DFT results

Formula; Symmetry; Theory; Result; experimental value
InGaF6; P-31c; r2SCAN; "electrons per atom (filled shells, In 5s) 0.4; band centre from the valence band top (filled shells, In 5s) -4.13 eV; electrons per atom (filled shells, In 5p) 0.5; band centre from the valence band top (filled shells, In 5p) -2.35 eV; electrons per atom (filled shells, Ga 4s) 0.4; band centre from the valence band top (filled shells, Ga 4s) -4.82 eV"; -
La6Bi3Sb2Te; C2/m; r²SCAN+rVV10; elastic constant (C46) -9.3 GPa; -
BaMgRhGa₂; P4/mmm; r2SCAN; "mean Bader charge (Ba) 1.01 e; mean Bader charge (Mg) 1.32 e; mean Bader charge (Rh) -2.06 e; mean Bader charge (Ga) -0.14 e"; -
KLi₃Th₂Se₆; C2/m; r²SCAN+rVV10 shifted to the HSE06 gap; "calculated onset above band gap 0.49 eV; onset of direct absorption at 10 per μm 3.51 eV; direct absorption at 589 nm 0.00 per μm; efficiency of an ideal solar cell 0.5 μm thick by direct absorption 5.5 %"; -
TaNb2Fe5B2; P4/mbm; r2SCAN; "field gradient Vzz (Ta) -7.23 ×10²¹ V/m²; field gradient's asymmetry (Ta) 0.00; quadrupole coupling size (Ta) 555 MHz; highest NQR line (Ta) 119 MHz; field gradient Vzz (Nb) 1.79 ×10²¹ V/m²; field gradient's asymmetry (Nb) 0.14"; -
La2Zn2In; P4/mbm; r2SCAN; "resistivity times mean free path along worst axis 19.1 ×10⁻¹⁶ Ω m²; spin polarisation of current -11 %"; -
C₃H₅N₉O₃; P2₁; r²SCAN+rVV10; volume 9.5 Å³/atom; volume = 9.95 Å³/atom (100 K, diffraction)
Ru₄AuAl₅; P4/mmm; r2SCAN; "plasma frequency 5.65 eV; rms Fermi velocity 5.58 ×10⁵ m/s; resistivity times mean free path 10.4 ×10⁻¹⁶ Ω m²; lowest plasma frequency 4.31 eV; highest plasma frequency 6.21 eV; resistivity times mean free path along best axis 8.26 ×10⁻¹⁶ Ω m²"; -
K3Eu(PO4)2; P21/m; r2SCAN; "electron density of states mass 8.3 m_e; effective density of conduction states at 300 K 6e+20 per cm³; distance to the next conduction band of its spin 0.00 eV; distance to the conduction bottom of the other spin 3.94 eV; hole mass 11 m_e; hole density of states mass 11 m_e"; -
Tl₃NpCl₆; P2₁/c; r²SCAN+rVV10; "hole mass (along b) 16 m_e; hole mass (along a) 19 m_e"; -
LiV₂O₄; R3̄m; HSE06; calculated band gap 0.36 eV; -
YCo₂Ga₂B; P4/mmm; r2SCAN; "field gradient Vzz (Y) -3.70 ×10²¹ V/m²; field gradient's asymmetry (Y) 0.00; field gradient Vzz (Co) 2.23 ×10²¹ V/m²; field gradient's asymmetry (Co) 0.86; quadrupole coupling size (Co) 22.6 MHz; highest NQR line (Co) 4.46 MHz"; -
ordered Tl₂Te₀.₅Se₀.₅; P2₁/m; HSE06; calculated band gap 0.66 eV; -
BaLaAgSe3; Pnma; HSE06; calculated band gap 2.04 eV; -
CaAc₂HfO₆; P2₁/c; r2SCAN; "electrons per atom (filled shells, O 2p) 4.9; band centre from the valence band top (filled shells, O 2p) -1.39 eV"; -
BiAlO₄; Cmmm; r2SCAN; "electron mass (along a) 0.14 m_e; electron mass (along b) 0.21 m_e; electron mass (along c) 0.22 m_e"; -
PbFCl-type ZrOS; -; r2SCAN; "elastic constant (C11) 295 GPa; elastic constant (C12) 135 GPa; elastic constant (C13) 117 GPa; elastic constant (C33) 286 GPa; elastic constant (C44) 95.9 GPa; elastic constant (C66) 108 GPa"; -
MgRhOsO6; P42nm; r2SCAN; "electrons per atom (filled shells, Rh 4d) 7.0; band centre from the valence band top (filled shells, Rh 4d) -3.00 eV; electrons per atom (filled shells, Os 5d) 5.0; band centre from the valence band top (filled shells, Os 5d) -5.42 eV; electrons per atom (filled shells, O 2p) 4.9; band centre from the valence band top (filled shells, O 2p) -4.13 eV"; -
CaCo₂Ga₅; Immm; r2SCAN; "elastic constant (C11) 116 GPa; elastic constant (C12) 56.7 GPa; elastic constant (C13) 41.7 GPa; elastic constant (C22) 140 GPa; elastic constant (C23) 74.1 GPa; elastic constant (C33) 133 GPa"; -
TeSe₂; P1; r²SCAN+rVV10; volume 29.1 Å³/atom; -
LiNO₂·H₂O; P2₁/c; r²SCAN+rVV10; "mean Bader charge (Li) 0.91 e; mean Bader charge (N) 0.48 e; mean Bader charge (H) 0.63 e; mean Bader charge (O) -0.88 e"; -
K3Ag2PdCl9; P-3m1; r²SCAN+rVV10; "permittivity at 633 nm (ε1) -1.7; permittivity at 633 nm (ε2) 3.2"; -
MgTeO4; P21/c; r2SCAN; "bulk over shear modulus 1.53; longitudinal sound speed 7.18 km/s; transverse sound speed 4.24 km/s; mean sound speed 4.70 km/s; Debye temperature 627 K; minimum lattice thermal conductivity 1.7 W/(m K)"; -
GaCrSe₃; P2₁/m; r²SCAN+rVV10 shifted to the HSE06 gap; "refractive index at long wavelengths 2.90; electronic permittivity 8.40; refractive index at 589 nm 3.51; birefringence at long wavelengths 0.259; birefringence at 589 nm 0.359; onset of direct absorption at 1 per μm 1.86 eV"; -